Relaxed structures from a DFT study of interstitial K in Si2CN4 (Aea2)

They can include metastable forms and reference structures, such as a clean host or a free molecule. Learned potentials proposed many of the starting structures, and made any amorphous part.

A periodic cell (C12KN48Si24, charge -2, net moment 1 μB), relaxed in HSE06:
85
Lattice="10.9346 0 0 5.4673 -6.963 -7.2743 5.4673 6.963 -7.2743" pbc="T T T"
C 16.525 -0.06 -14.343
C 10.815 0.022 -14.349
K 13.718 0.001 -14.164
N 19.281 -1.2 -11.885
C 19.123 -0.012 -11.875
N 13.323 1.121 -11.754
N 18.951 1.176 -11.836
N 13.595 -1.154 -11.673
C 12.994 -0.05 -11.267
C 11.769 -0.108 -10.173
N 11.338 -1.295 -9.859
Si 11.463 2.651 -9.752
Si 7.741 -4.164 -9.68
Si 13.114 -4.176 -9.695
Si 15.862 -2.806 -9.682
Si 10.524 -2.701 -9.746
N 11.295 1.013 -9.692
Si 16.937 2.838 -9.676
Si 14.156 4.094 -9.696
Si 8.751 4.214 -9.685
N 16.173 -1.164 -9.368
C 16.387 0.015 -9.423
N 16.609 1.194 -9.415
N 8.936 -3.07 -8.971
N 11.603 -3.841 -8.935
N 17.122 -3.74 -8.948
N 14.355 -3.229 -8.937
N 7.496 3.246 -8.931
N 12.942 3.167 -8.921
N 10.221 3.627 -8.934
N 15.683 3.769 -8.938
Si 11.453 -4.175 -7.271
Si 6.003 -4.12 -7.286
Si 8.733 -2.803 -7.282
Si 14.175 -2.849 -7.273
Si 13.097 2.783 -7.263
Si 7.683 2.88 -7.258
Si 10.395 4.083 -7.289
Si 15.825 4.132 -7.267
N 5.567 -5.762 -7.061
N 10.924 5.713 -7.124
N 11.11 -5.824 -6.958
N 8.373 -1.157 -6.961
N 13.771 -1.225 -7.02
C 8.224 0.037 -7.027
C 13.631 -0.035 -7.037
N 8.066 1.229 -7.033
N 13.506 1.157 -6.998
N 16.135 5.794 -7.039
N 7.523 -3.821 -6.517
N 12.967 -3.82 -6.51
N 10.238 -3.207 -6.514
N 15.698 -3.185 -6.532
N 11.585 3.123 -6.491
N 6.151 3.221 -6.52
N 14.32 3.758 -6.517
N 8.861 3.893 -6.479
Si 4.908 -2.806 -4.853
Si 7.618 -4.237 -4.796
Si 13.13 -4.148 -4.825
Si 10.371 -2.839 -4.836
Si 5.984 2.82 -4.846
Si 11.408 2.828 -4.803
Si 14.171 4.111 -4.833
Si 8.63 4.287 -4.751
N 5.239 -1.166 -4.683
C 5.409 0.015 -4.681
N 5.596 1.195 -4.655
N 10.724 -1.189 -4.603
C 10.87 0.003 -4.581
N 10.993 1.197 -4.516
N 11.612 -3.778 -4.083
N 6.136 -3.686 -4.096
N 3.4 -3.168 -4.1
N 8.876 -3.244 -4.087
N 7.513 3.089 -4.105
N 12.938 3.177 -4.086
N 4.733 3.726 -4.108
N 10.208 3.85 -4.085
C 2.819 0.038 -2.555
N 8.344 -1.22 -2.219
C 8.181 -0.033 -2.195
N 3.028 -1.131 -2.056
N 8.022 1.153 -2.114
N 2.628 1.201 -2.034

A periodic cell (C12KN48Si24, charge -3), relaxed in HSE06 with forces of up to 0.15 eV/Å left:
85
Lattice="10.9346 0 0 5.4673 -6.963 -7.2743 5.4673 6.963 -7.2743" pbc="T T T"
C 10.886 0.042 -14.309
C 15.742 -0.001 -13.73
C 14.487 0.065 -12.687
N 14.028 1.249 -12.433
N 14.016 -1.038 -12.167
N 19.333 -1.2 -11.808
C 19.16 -0.01 -11.749
N 18.982 1.178 -11.719
N 11.648 2.975 -11.401
Si 13.048 -4.27 -9.768
Si 14.017 4.233 -9.779
Si 7.61 -4.132 -9.671
Si 10.408 -2.917 -9.674
Si 15.762 -2.824 -9.684
Si 11.45 2.757 -9.7
Si 16.829 2.883 -9.686
Si 8.733 4.147 -9.686
N 10.784 -1.261 -9.507
C 10.936 -0.072 -9.459
C 16.243 0.041 -9.465
N 16.444 1.229 -9.457
N 16.051 -1.147 -9.424
N 11.07 1.119 -9.355
N 7.436 3.228 -8.959
N 15.606 3.885 -8.956
N 11.57 -3.888 -8.875
N 17.042 -3.719 -8.93
N 14.295 -3.319 -8.912
N 8.86 -3.194 -8.942
N 12.957 3.117 -8.927
N 10.227 3.747 -8.926
Si 8.72 -2.812 -7.264
Si 7.585 2.816 -7.288
Si 13.087 2.781 -7.258
Si 15.814 4.154 -7.264
K 13.212 6.738 -7.334
Si 11.354 -4.325 -7.183
Si 5.944 -4.06 -7.245
Si 14.131 -2.892 -7.247
N 7.841 1.151 -7.164
Si 10.345 4.191 -7.227
N 13.661 -1.252 -7.052
N 8.426 -1.163 -7.054
C 8.129 -0.006 -7.118
N 5.587 -5.734 -7.045
C 13.585 -0.052 -7.024
N 13.488 1.148 -6.96
N 16.112 5.823 -6.987
N 10.654 5.785 -6.898
N 10.916 -5.861 -6.795
N 12.957 -3.918 -6.486
N 7.443 -3.688 -6.535
N 10.241 -3.133 -6.531
N 15.669 -3.119 -6.468
N 6.08 3.17 -6.514
N 11.588 3.175 -6.501
N 8.847 3.654 -6.531
N 14.287 3.806 -6.509
Si 7.764 -4.312 -4.924
Si 8.705 4.29 -4.907
Si 13.151 -4.131 -4.792
Si 10.362 -2.839 -4.847
Si 5.076 -2.721 -4.759
Si 6.019 2.704 -4.803
Si 11.4 2.83 -4.828
Si 14.187 4.092 -4.807
N 10.694 -1.187 -4.559
C 10.876 -0.003 -4.596
N 11.073 1.181 -4.59
N 5.833 1.091 -4.515
N 5.593 -1.218 -4.368
N 11.626 -3.742 -4.077
N 8.885 -3.256 -4.107
N 3.459 -3.154 -4.086
N 12.924 3.185 -4.075
N 7.463 3.378 -4.09
N 4.73 3.661 -4.07
N 10.192 3.779 -4.076
C 6.169 -0.081 -4.044
C 7.39 -0.094 -2.947
N 7.846 -1.252 -2.527
N 7.839 1.043 -2.459
C 2.693 0.007 -2.171
N 2.456 1.184 -2.152
N 2.9 -1.173 -2.14

A periodic cell (C12KN48Si24, charge +1), relaxed in DD-RSH-CAM:
85
Lattice="10.9346 0 0 5.4673 -6.963 -7.2743 5.4673 6.963 -7.2743" pbc="T T T"
C 10.842 -0.005 -14.348
K 13.645 -0.043 -14.323
C 16.476 -0.008 -14.348
N 19.338 -1.184 -11.906
C 19.13 -0.011 -11.926
N 18.922 1.161 -11.913
N 13.857 -1.187 -11.753
N 13.473 1.165 -11.776
C 13.666 -0.01 -11.701
Si 13.136 -4.159 -9.678
Si 7.667 -4.129 -9.711
Si 10.399 -2.82 -9.686
Si 15.875 -2.825 -9.68
Si 11.453 2.808 -9.681
Si 16.929 2.803 -9.686
Si 8.728 4.112 -9.717
Si 14.191 4.141 -9.68
N 10.726 -1.18 -9.464
N 16.232 -1.191 -9.467
C 10.91 -0.003 -9.482
C 16.421 -0.014 -9.48
N 11.096 1.175 -9.462
N 16.607 1.163 -9.456
N 11.63 -3.762 -8.928
N 17.107 -3.779 -8.925
N 8.897 -3.224 -8.919
N 14.371 -3.213 -8.928
N 7.496 3.214 -8.921
N 12.957 3.197 -8.929
N 15.697 3.745 -8.929
N 10.221 3.762 -8.927
Si 5.983 -4.148 -7.26
Si 11.472 -4.128 -7.263
Si 8.719 -2.826 -7.253
Si 14.199 -2.815 -7.264
Si 7.674 2.813 -7.255
Si 13.128 2.801 -7.265
Si 10.41 4.132 -7.261
Si 15.855 4.112 -7.264
N 5.613 -5.797 -7.053
C 13.662 -0.008 -7.064
N 10.767 5.785 -7.063
N 16.196 5.772 -7.053
N 11.131 -5.787 -7.043
N 8.334 -1.193 -7.025
N 13.859 -1.182 -7.04
C 8.198 -0.006 -7.049
N 8.061 1.181 -7.031
N 13.464 1.167 -7.046
N 7.516 -3.843 -6.498
N 12.97 -3.761 -6.507
N 10.225 -3.215 -6.5
N 15.707 -3.201 -6.507
N 6.169 3.201 -6.5
N 11.621 3.188 -6.506
N 14.358 3.744 -6.507
N 8.876 3.831 -6.498
Si 13.128 -4.164 -4.846
Si 7.663 -4.146 -4.8
Si 4.933 -2.823 -4.839
Si 10.404 -2.819 -4.832
Si 5.989 2.801 -4.834
Si 11.462 2.805 -4.839
Si 8.731 4.126 -4.796
Si 14.199 4.142 -4.844
N 5.267 -1.188 -4.604
N 10.748 -1.183 -4.621
C 5.458 -0.012 -4.64
C 10.935 -0.007 -4.639
N 5.643 1.165 -4.629
N 11.127 1.17 -4.61
N 6.157 -3.767 -4.074
N 11.631 -3.77 -4.078
N 3.437 -3.243 -4.093
N 8.897 -3.201 -4.076
N 7.496 3.18 -4.075
N 12.958 3.218 -4.09
N 10.237 3.747 -4.073
N 4.763 3.751 -4.078
C 2.731 -0.007 -2.418
N 2.901 -1.184 -2.326
N 2.559 1.169 -2.303
N 8.388 -1.185 -2.176
C 8.196 -0.009 -2.202
N 8.004 1.167 -2.177

A periodic cell (C12KN48Si24, net moment 1 μB), relaxed in DD-RSH-CAM:
85
Lattice="10.9346 0 0 5.4673 -6.963 -7.2743 5.4673 6.963 -7.2743" pbc="T T T"
K 13.66 -0.014 -14.427
C 10.836 0 -14.332
C 16.489 -0.017 -14.332
N 19.351 -1.181 -11.899
C 19.131 -0.009 -11.919
N 18.91 1.161 -11.906
N 13.855 -1.187 -11.787
N 13.472 1.167 -11.795
C 13.664 -0.009 -11.742
Si 7.68 -4.224 -9.7
Si 13.134 -4.155 -9.676
Si 10.386 -2.832 -9.682
Si 15.884 -2.828 -9.676
Si 11.443 2.81 -9.676
Si 16.941 2.814 -9.682
Si 14.192 4.138 -9.675
Si 8.713 4.207 -9.702
N 10.738 -1.189 -9.47
N 16.213 -1.182 -9.469
C 10.923 -0.012 -9.484
C 16.406 -0.006 -9.484
N 11.114 1.165 -9.463
N 16.591 1.172 -9.463
N 11.629 -3.766 -8.924
N 17.108 -3.771 -8.924
N 8.887 -3.217 -8.927
N 14.37 -3.211 -8.927
N 7.505 3.202 -8.928
N 12.957 3.194 -8.927
N 15.697 3.748 -8.925
N 10.219 3.753 -8.923
Si 5.981 -4.148 -7.268
Si 11.469 -4.138 -7.258
Si 8.715 -2.833 -7.265
Si 14.199 -2.82 -7.26
Si 7.677 2.817 -7.267
Si 13.129 2.803 -7.261
Si 10.411 4.131 -7.267
Si 15.859 4.12 -7.26
C 8.196 -0.008 -7.051
C 13.664 -0.009 -7.063
N 5.58 -5.788 -7.028
N 11.137 -5.794 -7.03
N 8.338 -1.195 -7.026
N 13.855 -1.184 -7.045
N 8.054 1.178 -7.034
N 13.471 1.167 -7.05
N 10.809 5.772 -7.034
N 16.191 5.777 -7.036
N 7.506 -3.83 -6.495
N 12.968 -3.763 -6.502
N 10.221 -3.219 -6.5
N 15.704 -3.198 -6.505
N 6.171 3.203 -6.5
N 11.623 3.181 -6.505
N 14.36 3.746 -6.502
N 8.886 3.812 -6.495
Si 13.135 -4.151 -4.833
Si 7.658 -4.143 -4.805
Si 4.926 -2.823 -4.833
Si 10.4 -2.819 -4.833
Si 5.992 2.801 -4.833
Si 11.466 2.805 -4.833
Si 8.735 4.125 -4.804
Si 14.191 4.133 -4.832
N 5.301 -1.193 -4.622
N 10.73 -1.181 -4.631
C 5.471 -0.014 -4.642
C 10.922 -0.004 -4.642
N 5.662 1.163 -4.631
N 11.092 1.174 -4.621
N 6.155 -3.772 -4.071
N 11.628 -3.765 -4.077
N 3.435 -3.227 -4.086
N 8.894 -3.204 -4.071
N 7.498 3.185 -4.072
N 12.957 3.207 -4.086
N 4.764 3.747 -4.078
N 10.238 3.753 -4.071
C 2.732 -0.007 -2.68
N 2.92 -1.158 -2.158
N 8.39 -1.185 -2.177
C 8.196 -0.009 -2.204
N 2.539 1.141 -2.154
N 8.003 1.167 -2.181

A periodic cell (C12KN48Si24, charge -1), relaxed in DD-RSH-CAM with forces of up to 0.25 eV/Å left:
85
Lattice="10.9346 0 0 5.4673 -6.963 -7.2743 5.4673 6.963 -7.2743" pbc="T T T"
C 10.848 -0.042 -14.308
C 16.444 -0.026 -14.321
N 18.736 1.117 -11.95
N 19.361 -1.174 -11.914
C 19.056 -0.027 -11.945
N 13.787 -1.227 -11.808
C 13.61 -0.046 -11.798
N 13.433 1.136 -11.849
Si 7.804 -4.276 -9.744
Si 13.125 -4.195 -9.661
Si 15.918 -2.893 -9.668
Si 10.393 -2.812 -9.674
Si 11.442 2.825 -9.675
Si 16.953 2.801 -9.662
Si 14.194 4.107 -9.655
Si 8.758 4.224 -9.738
N 16.259 -1.231 -9.459
C 16.464 -0.052 -9.473
C 10.926 0 -9.463
N 16.668 1.127 -9.46
N 11.13 1.173 -9.494
N 10.729 -1.173 -9.391
N 17.15 -3.887 -8.94
N 11.636 -3.748 -8.906
N 14.391 -3.258 -8.915
N 8.9 -3.199 -8.905
N 12.953 3.184 -8.906
N 7.491 3.285 -8.9
N 10.216 3.726 -8.893
N 15.687 3.691 -8.895
Si 5.973 -4.163 -7.253
Si 11.454 -4.139 -7.253
Si 8.704 -2.839 -7.253
Si 14.204 -2.838 -7.254
Si 7.643 2.805 -7.247
Si 13.115 2.792 -7.241
Si 10.383 4.104 -7.243
Si 15.866 4.054 -7.219
N 13.814 -1.202 -7.087
C 8.186 -0.022 -7.05
C 13.644 -0.024 -7.074
N 8.075 1.165 -7.09
N 5.575 -5.824 -7.002
N 11.093 -5.802 -7.047
N 8.317 -1.21 -6.986
N 13.455 1.153 -7.04
N 5.295 5.729 -7.034
N 10.759 5.762 -7.006
N 7.505 -3.854 -6.494
N 12.957 -3.775 -6.497
N 10.214 -3.22 -6.481
N 15.711 -3.179 -6.49
N 11.606 3.168 -6.485
N 14.344 3.737 -6.487
N 8.859 3.783 -6.472
N 6.131 3.089 -6.45
Si 7.63 -4.152 -4.798
Si 13.101 -4.179 -4.828
Si 10.379 -2.832 -4.814
Si 4.888 -2.728 -4.781
Si 11.465 2.804 -4.811
Si 8.672 4.065 -4.78
Si 14.2 4.141 -4.817
Si 5.869 2.623 -4.739
N 10.689 -1.184 -4.615
C 10.927 -0.016 -4.614
N 11.155 1.153 -4.582
N 5.067 -1.142 -4.447
N 5.325 1.149 -4.32
N 11.607 -3.764 -4.058
N 6.149 -3.732 -4.059
N 3.423 -3.354 -4.069
N 8.885 -3.239 -4.052
N 7.458 3.087 -4.057
N 12.941 3.246 -4.079
N 10.204 3.715 -4.062
N 4.771 3.832 -4.07
C 4.742 0.028 -3.998
C 3.507 0.05 -2.906
N 3.002 1.195 -2.521
N 3.105 -1.096 -2.406
N 8.427 -1.209 -2.159
C 8.192 -0.04 -2.159
N 7.974 1.129 -2.094
K 2.689 0.005 -0.126

A periodic cell (C12KN48Si24, charge -2, net moment 1 μB), relaxed in DD-RSH-CAM with forces of up to 0.26 eV/Å left:
85
Lattice="10.9346 0 0 5.4673 -6.963 -7.2743 5.4673 6.963 -7.2743" pbc="T T T"
C 10.827 0.015 -14.365
C 16.512 -0.045 -14.356
K 13.715 0 -14.173
N 19.312 -1.19 -11.908
C 19.126 -0.014 -11.901
N 18.926 1.163 -11.873
N 13.293 1.115 -11.769
N 13.578 -1.158 -11.68
C 12.978 -0.055 -11.284
C 11.748 -0.097 -10.185
N 11.287 -1.268 -9.878
Si 7.737 -4.172 -9.671
Si 13.121 -4.179 -9.683
Si 15.867 -2.807 -9.674
Si 10.533 -2.7 -9.745
N 11.33 1.04 -9.708
Si 11.47 2.671 -9.739
Si 16.939 2.833 -9.664
Si 14.167 4.096 -9.683
Si 8.746 4.207 -9.674
N 16.164 -1.156 -9.403
C 16.39 0.013 -9.45
N 16.625 1.183 -9.442
N 8.947 -3.092 -8.963
N 11.628 -3.808 -8.916
N 17.125 -3.73 -8.927
N 14.369 -3.246 -8.921
N 7.493 3.243 -8.913
N 12.942 3.194 -8.907
N 10.222 3.638 -8.918
N 15.682 3.748 -8.917
Si 11.456 -4.157 -7.262
Si 6.003 -4.127 -7.273
Si 8.737 -2.81 -7.279
Si 14.181 -2.843 -7.265
Si 13.098 2.79 -7.257
Si 10.397 4.094 -7.275
Si 15.831 4.128 -7.252
Si 7.68 2.869 -7.245
N 5.593 -5.779 -7.078
C 13.636 -0.027 -7.06
N 10.875 5.739 -7.115
N 16.122 5.798 -7.061
N 11.138 -5.818 -6.997
N 8.389 -1.156 -6.99
N 13.814 -1.206 -7.048
C 8.22 0.029 -7.039
N 8.038 1.211 -7.036
N 13.472 1.153 -7.023
N 7.517 -3.808 -6.501
N 12.962 -3.789 -6.49
N 10.228 -3.219 -6.491
N 15.691 -3.207 -6.512
N 6.157 3.227 -6.501
N 11.599 3.156 -6.474
N 14.332 3.737 -6.499
N 8.869 3.869 -6.468
Si 7.614 -4.238 -4.784
Si 13.13 -4.149 -4.814
Si 4.91 -2.808 -4.839
Si 10.372 -2.84 -4.82
Si 5.981 2.811 -4.834
Si 11.41 2.831 -4.795
Si 14.176 4.111 -4.823
N 5.198 -1.16 -4.694
C 5.407 0.008 -4.696
N 5.628 1.175 -4.678
Si 8.617 4.281 -4.746
N 10.7 -1.181 -4.616
C 10.875 0.001 -4.602
N 11.031 1.184 -4.553
N 11.622 -3.762 -4.063
N 6.148 -3.663 -4.076
N 8.883 -3.259 -4.068
N 3.412 -3.194 -4.082
N 7.495 3.105 -4.081
N 12.933 3.199 -4.07
N 4.727 3.703 -4.092
N 10.191 3.823 -4.066
C 2.803 0.027 -2.555
N 8.385 -1.21 -2.227
C 8.191 -0.035 -2.209
N 3.015 -1.139 -2.062
N 8.003 1.14 -2.143
N 2.608 1.189 -2.046

A periodic cell (C12KN48Si24, charge -3), relaxed in DD-RSH-CAM with forces of up to 0.11 eV/Å left:
85
Lattice="10.9346 0 0 5.4673 -6.963 -7.2743 5.4673 6.963 -7.2743" pbc="T T T"
C 10.882 0.036 -14.327
C 15.731 0.012 -13.74
C 14.477 0.06 -12.685
N 13.995 1.228 -12.423
N 14.05 -1.056 -12.176
N 19.348 -1.192 -11.837
C 19.159 -0.012 -11.782
N 18.963 1.165 -11.763
N 11.666 3.001 -11.385
Si 14.016 4.235 -9.775
Si 13.05 -4.263 -9.748
Si 7.611 -4.136 -9.661
Si 10.4 -2.908 -9.664
Si 15.767 -2.83 -9.678
Si 11.452 2.761 -9.693
Si 16.835 2.873 -9.683
Si 8.729 4.147 -9.673
N 10.743 -1.245 -9.509
C 10.925 -0.067 -9.471
C 16.26 0.03 -9.485
N 16.476 1.208 -9.481
N 16.056 -1.148 -9.447
N 11.088 1.114 -9.383
N 11.575 -3.857 -8.864
N 17.048 -3.714 -8.915
N 14.306 -3.32 -8.892
N 8.863 -3.213 -8.923
N 12.944 3.144 -8.911
N 7.43 3.236 -8.938
N 10.219 3.736 -8.913
N 15.601 3.853 -8.945
K 13.175 6.718 -7.351
Si 8.712 -2.811 -7.254
Si 7.592 2.813 -7.272
Si 13.085 2.789 -7.251
Si 15.812 4.149 -7.259
Si 11.345 -4.313 -7.177
Si 5.949 -4.072 -7.235
Si 14.132 -2.888 -7.231
N 7.837 1.144 -7.171
Si 10.339 4.199 -7.219
N 5.605 -5.752 -7.057
N 8.423 -1.157 -7.083
N 13.707 -1.234 -7.062
C 8.125 -0.006 -7.133
C 13.591 -0.046 -7.042
N 13.456 1.144 -6.992
N 16.09 5.827 -7.018
N 10.624 5.801 -6.914
N 10.905 -5.85 -6.799
N 12.939 -3.888 -6.467
N 7.441 -3.685 -6.52
N 10.224 -3.143 -6.512
N 15.668 -3.142 -6.456
N 6.089 3.182 -6.502
N 11.596 3.203 -6.487
N 8.856 3.642 -6.512
N 14.298 3.784 -6.491
Si 7.774 -4.316 -4.916
Si 8.707 4.274 -4.892
Si 13.153 -4.129 -4.783
Si 10.362 -2.832 -4.835
Si 5.08 -2.72 -4.751
Si 6.022 2.705 -4.794
Si 11.408 2.83 -4.823
Si 14.191 4.092 -4.797
N 10.685 -1.174 -4.584
C 10.886 0 -4.617
N 11.102 1.173 -4.616
N 5.848 1.092 -4.515
N 5.593 -1.213 -4.375
N 11.633 -3.725 -4.066
N 8.895 -3.267 -4.093
N 3.47 -3.172 -4.063
C 6.17 -0.08 -4.051
N 12.921 3.2 -4.058
N 7.46 3.373 -4.071
N 4.729 3.657 -4.055
N 10.189 3.754 -4.064
C 7.394 -0.09 -2.949
N 7.874 -1.24 -2.546
N 7.804 1.049 -2.453
N 2.909 -1.165 -2.167
C 2.689 0.005 -2.193
N 2.44 1.173 -2.177

A periodic cell (C12KN48Si24, charge -2, atomic moments summing to 0.5 μB), relaxed in r2SCAN with forces of up to 0.13 eV/Å left:
85
Lattice="10.9346 0 0 5.4673 -6.963 -7.2743 5.4673 6.963 -7.2743" pbc="T T T"
C 16.523 -0.056 -14.342
C 10.818 0.021 -14.34
K 13.708 0 -14.163
N 19.28 -1.21 -11.878
C 19.124 -0.015 -11.88
N 18.952 1.179 -11.843
N 13.599 -1.16 -11.668
N 13.345 1.127 -11.75
C 13.003 -0.05 -11.261
C 11.762 -0.101 -10.163
N 11.327 -1.291 -9.846
Si 7.737 -4.168 -9.686
Si 13.113 -4.171 -9.701
Si 15.865 -2.811 -9.685
Si 10.518 -2.7 -9.746
N 11.287 1.025 -9.675
Si 11.462 2.661 -9.75
Si 16.937 2.836 -9.679
Si 14.16 4.098 -9.7
Si 8.745 4.207 -9.691
N 16.188 -1.176 -9.364
C 16.384 0.012 -9.422
N 16.589 1.201 -9.405
N 17.117 -3.757 -8.95
N 8.927 -3.071 -8.977
N 11.6 -3.843 -8.943
N 14.354 -3.224 -8.943
N 7.5 3.228 -8.936
N 12.948 3.168 -8.929
N 10.225 3.647 -8.944
N 15.688 3.778 -8.945
Si 11.454 -4.169 -7.278
Si 6.005 -4.119 -7.284
Si 8.734 -2.804 -7.286
Si 14.177 -2.846 -7.278
Si 13.091 2.788 -7.27
Si 7.681 2.874 -7.26
Si 10.392 4.085 -7.293
Si 15.827 4.13 -7.27
N 10.912 5.71 -7.1
N 5.558 -5.754 -7.045
N 11.111 -5.814 -6.967
N 8.363 -1.167 -6.954
N 13.773 -1.226 -7.02
C 8.225 0.035 -7.015
C 13.627 -0.03 -7.039
N 8.077 1.235 -7.005
N 13.495 1.167 -6.991
N 16.153 5.784 -7.026
N 7.53 -3.83 -6.521
N 12.97 -3.821 -6.517
N 10.241 -3.2 -6.518
N 15.703 -3.174 -6.536
N 11.58 3.123 -6.495
N 6.147 3.21 -6.525
N 14.317 3.762 -6.524
N 8.856 3.898 -6.49
Si 4.909 -2.81 -4.853
Si 7.624 -4.238 -4.798
Si 13.129 -4.149 -4.831
Si 10.375 -2.84 -4.839
Si 5.988 2.819 -4.848
Si 11.41 2.828 -4.807
Si 14.174 4.107 -4.838
Si 8.637 4.287 -4.76
N 5.219 -1.172 -4.657
C 5.405 0.013 -4.67
N 10.728 -1.197 -4.586
C 10.87 0.003 -4.579
N 5.603 1.197 -4.647
N 10.988 1.204 -4.517
N 11.609 -3.79 -4.088
N 6.137 -3.694 -4.101
N 3.398 -3.171 -4.105
N 8.876 -3.233 -4.094
N 7.517 3.091 -4.111
N 12.945 3.166 -4.094
N 4.739 3.73 -4.113
N 10.215 3.856 -4.09
C 2.817 0.034 -2.573
N 8.344 -1.222 -2.201
C 8.181 -0.029 -2.191
N 3.014 -1.139 -2.06
N 8.021 1.164 -2.113
N 2.646 1.203 -2.04
